DFT-LDA run on ScInAlN3 in P3m1, under uniaxial strain of -0.75% in the [1-100] direction finished: energy relative to the unstrained cell = 0.682 meV/atom, uniaxial stress, positive in tension = -2.795 GPa
DFT (PBEsol) run on silver aluminum sulfide (AgAlS2) in P3m1 finished: volume = 17.9 Å³ per atom; vs expt.: volume = 18.14 Å³/atom (diffraction)
PET-OMAD-S (machine-learned potential) run on Y3CuSi2Al3 in P-62m finished: elastic constant C44 = 78.68 GPa, Poisson's ratio (Hill average) = 0.240, longitudinal speed of sound in a polycrystal = 5.886 km/s, transverse speed of sound in a polycrystal = 3.444 km/s, elastic Debye temperature = 428.8 K
HISS run on B2 MnPd in Pm-3m, +2% biaxial strain in the (110) plane (remark: not the ground state) finished: calculated band gap = 0.00 eV; vs expt.: unstrained MnPd (P4/mmm): band gap = 0 eV (metallic, no gap)